DFT results

We ran BLYP on skutterudite LaOs4Sb12 and found that its a-axis length is 9.626 angstrom. Experiment gives LaOs4Sb12 (Im-3) a = 9.303 Å (X-ray diffraction).
We ran r2SCAN meta-GGA on rhombohedral BiI3 in R-3 and found that its a-axis length is 7.701 angstrom and its lattice constant c is 21.715 angstrom. In the lab, it shows a = 7.525, c = 20.703 Å (trigonal layered).